compound & symmetry & observed & functional & volume [Å³/atom] \\
\hline
NdErO2CN2 & P3m1, no. 156 & - & DFT-r2SCAN & 14.6 \\
VNb5 & Cmmm, no. 65 & - & DFT-r2SCAN & 17.5 \\
Al6Am4PoO12 & I-43m & - & DFT-r2SCAN & 18.0 \\
Pd8Se2S & C2/m, no. 12 & - & DFT-r2SCAN & 15.8 \\
C11H16N4O2S & P-1, no. 2 & - & r2SCAN+rVV10 & 9.1 \\
Ir2VNbCa & I-4m2, no. 119 & - & DFT-r2SCAN & 19.4 \\
Zn3Ti7 & C2/m, no. 12 & - & DFT-r2SCAN & 16.1 \\
NaAgC5O5·2H2O & Pbcm & volume = 11.14 Å³/atom (293 K, diffraction) & r2SCAN+rVV10 & 10.4 \\
Ga9Mg2Sr3 & Immm, no. 71 & - & DFT-r2SCAN & 21.6 \\
ZnLa2Sr & P4mm, no. 99 & - & DFT-r2SCAN & 35.2 \\
TlS2IO8 & C2/m, no. 12 & - & DFT-r2SCAN & 17.7 \\
Al2PtPd3Y2 & P3m1, no. 156 & - & DFT-r2SCAN & 18.7 \\
LaRb2CsCl6 & R3, no. 146 & - & r2SCAN+rVV10 & 38.6 \\
GaTlSi3O8 & P-1, no. 2 & - & DFT-r2SCAN & 14.6 \\
Pt6ThCe & P4/mmm, no. 123 & - & DFT-r2SCAN & 18.4 \\
Cu5ZnSi & Cmcm & - & DFT-r2SCAN & 12.3 \\
Na6S2O8IF & Fm-3m, no. 225 & - & DFT-r2SCAN & 14.9 \\
Ag4PdMg5 & P4/mmm, no. 123 & - & DFT-r2SCAN & 17.6 \\
hexagonal dysprosium manganite & P63cm, no. 185 & volume = 12.64 Å³/atom (diffraction) & r2SCAN+U & 12.4 \\
Pt3Mo & Pmmn, no. 59 & - & DFT-r2SCAN & 15.2 \\
CsLa2Ag3S5 & Cmcm & - & r2SCAN+rVV10 & 25.2 \\
C19H11BrN2O3 & P-1, no. 2 & - & r2SCAN+rVV10 & 11.1 \\
Pt2YbB & P6222, no. 180 & - & DFT-r2SCAN & 16.1 \\
ZnNb4 & C2/m, no. 12 & - & DFT-r2SCAN & 17.4 \\